Simulation summary

When C8H6Se2 (space group P21/c) (on the lattice of C8H6S2) is calculated with DFT-LDA, the calculated band-gap energy is 2.24 eV.

When orthorhombic Cu₂Te (space group Cmcm, No. 63) ((010)-plane biaxial strain: -2%) is calculated with r²SCAN+D4+SOC, the calculated band-gap energy is 0.00 eV. In the lab, unstrained Cu2Te (phase not stated) shows a band gap of 1.04 eV (300 K, indirect).

When orthorhombic NaGaSTe (space group Ima2, No. 46) (at p = 4.5 GPa) is calculated with LAK, the calculated band-gap energy is 1.79 eV.

We ran hybrid DFT (HSE06) on YZr2Ge4 (space group Immm) and found that its calculated band-gap energy is 0.00 eV.

When cubic RhGe (space group F-43m, No. 216) is calculated with AM05, the calculated band-gap energy is 0.00 eV. Experiment gives RhGe (P213) a band gap of 0 eV (metallic, no gap).

When monoclinic Pb₃SnS₄ (space group C2/c, No. 15) (under uniaxial strain of -0.5% in the [001] direction) is calculated with hybrid DFT (HSE06), the calculated band-gap energy is 0.48 eV.

When monoclinic KAgO₂ (space group C2/c, No. 15) is calculated with DFT (PBEsol), the calculated band-gap energy is 1.29 eV.

We ran MS-PBEl on trigonal MoRu (space group P-3m1, No. 164) and found that its calculated band-gap energy is 0.00 eV. Experimentally, Mo0.5Ru0.5 (alloy) has a band gap of 0 eV (a metal, no gap).

When rhombohedral TlZnCdBO₃Cl₂ (space group R3, No. 146) (at p = 0.5 GPa) is calculated with hybrid DFT (HSE06), the calculated band-gap energy is 4.51 eV.

We ran HSEsol on hexagonal Co₃N and found that its calculated band-gap energy is 0.00 eV.

When bixbyite In₂O₃ ((111)-plane biaxial strain: +1.5%) is calculated with DFT (PBEsol), the calculated band-gap energy is 0.97 eV. When unstrained In2O3 (Ia-3) is measured, the band gap is 2.8 eV (indirect).

When AuCN (space group R3m) is calculated with HSE06+D3, the calculated band-gap energy is 4.43 eV.